Calculated properties

According to r2SCAN, Zr6RhBi2 [P-62m] has a mean atomic volume of 22.6 Å3/atom.
According to r2SCAN+rVV10, As₂SSe₂ (1 0 1) [C2/m] has a γ_surf of 0.24 J/m^2.
According to r2SCAN, Sc2Rh3Au3 [Pmmm] has a B_0 of 173 GPa.
At the r2SCANh level, YBiO₃ (yttrium bismuth oxide) [R3c] shows a heat of formation of -2.52 eV/atom.
According to HSE06, HfMoO₄ (hafnium molybdenum oxide) [C2/m] has a calculated E_g (direct) of 1.90 eV.
At the r2SCAN+rVV10 level, C15 Be₂Ta shows a G of 136 GPa and a modulus of elasticity of 323 GPa.
At the r2SCAN level, AgMn₄Se₈ (silver manganese selenide) [F-43m] shows a site magnetic moment (max.) of 3.56 μB, a saturation magnetization of 0.52 T, an abs((N_↑ − N_↓)/(N_↑ + N_↓)) at E_F of 100 % and an E(lowest non-FM order) − E(FM) of 38 meV per magnetic atom.
According to r2SCAN, SrAuO₂ (strontium gold oxide) [C2/m] has a heat of formation of -1.69 eV/atom.
At the r2SCAN level, intermetallic Ir₂AuBe₃ [P4/mmm] shows a net spin moment of 0.00 μB per atom.
At the r2SCAN level, intermetallic Tb₄CoAg (1 1 1) [F-43m] (NSP calculation) shows a γ_surf of 1.03 J/m^2.
According to r2SCAN, a (1 1 1)-oriented surface of MgCrO₄ (magnesium chromium oxide) [Cmcm] (NSP calculation) has a γ_surf of 0.68 J/m^2.
At the r2SCAN level, KTb₂CuSe₄ (potassium terbium copper selenide) [Cmcm] (remark: 4f moments left out) shows a net spin moment of 0.00 μB per atom.
According to DD-RSH-CAM with spin-orbit coupling, LaBi₅O₉ (lanthanum bismuth oxide) [Cm] has a calculated E_gap of 2.52 eV.
Experimentally, YF3 (Pnma) has an electronic permittivity of 2.397 (along b, 295 K, polarized infrared reflectance). According to r2SCAN0, YF₃ (yttrium fluoride) [P-3c1] has an electronic part of the relative permittivity (ε_el) of 2.48, a frequency of the lowest-lying optic mode at the zone centre of 28 1/cm and a highest Γ-point phonon frequency including LO–TO splitting of 517 1/cm.
At the r2SCAN+rVV10 level, As₂SbSe₆ [C2/c] shows a theoretical density of 5.43 g/cc, an energy relative to competing phases of 111 meV atom⁻¹, a cohesion energy of 2.84 eV/atom and an electronic density of states at the Fermi level N(E_F) of 0.28 per eV per atom.
According to vdW-DF3-opt2, ZnBeO₂ (zinc beryllium oxide) [I-42d] has a net spin moment of 0.00 μB per atom.
According to r2SCAN, Ge₂O₇Sr₃ [I4/mmm] (temperature: 300) has a r2SCAN BTE lattice thermal conductivity along c at 300 K of 5.17 W/(m·K).
According to r2SCAN+rVV10, LaDyIn₂O₆ (lanthanum dysprosium indium oxide) [Pmn2₁] (remark: 4f moments left out) has a net spin moment of 0.00 μB per atom.
At the r2SCAN level, GaMgNO [Pca2₁] shows an electron-phonon coupling strength calculated with r2SCAN for 0.05 added electrons per atom of 0.172, an ω_log (r2SCAN, electron doping of 0.05 e/atom) of 44.6 meV, a T_c (anisotropic, r2SCAN, 0.05 e⁻/atom doping) of 0.0 K and a SC transition temperature (r2SCAN, electron-doped, 0.05 e⁻/atom) of 0.0 K.
At the r2SCAN level, intermetallic Sc₃PdGa₃ (2 0 -1) [C2/m] shows a γ_surf of 1.09 J/m^2.
At the r2SCAN+rVV10 level, SbScTe₃ [R3m] shows a frequency of the lowest-lying optic mode at the zone centre of 46 1/cm, a highest Γ-point phonon frequency including LO–TO splitting of 248 1/cm and a mean wavenumber of the polar vibrational modes of 66 1/cm.
At the Boltzmann equation in r2SCAN level, Y4NiMn3O12 [P-1] (remark: without scattering by electrons or spins) shows a max/min LTC anisotropy at 300 K (DFT-r2SCAN + BTE) of 1.13, a lattice contribution to the thermal conductivity along the least conducting axis at 300 K, calculated by solving the BTE with the r²SCAN functional of 5.57 W/(m·K) and a r²SCAN-calculated mean κ_ph at 300 K of 5.99 W/(m·K).
According to r2SCAN, intermetallic HoNiCu₄ [P-6m2] has a mean atomic volume of 14.0 Å3/atom.
According to perturbation theory (r2SCAN), MgCdSn₂P₄ (magnesium cadmium tin phosphide) [I-4] (temperature: 600, bands: hse06, carriers: electrons, doping: 19) has an ion-clamped dielectric constant passed to AMSET of 9.2.